{"formula": "rhombohedral CsK₃LaBi₃S₈", "sg": "R3̄m, #166", "xc": "r²SCAN", "average volume per atom [Å3/atom]": 29.0}
{"formula": "orthorhombic zinc germanium arsenide", "sg": "Pmc2₁, #26", "xc": "r²SCAN", "average volume per atom [Å3/atom]": 22.5, "expt.": "ZnGeAs2 (I-42d): volume 22.40 Å³/atom (diffraction)"}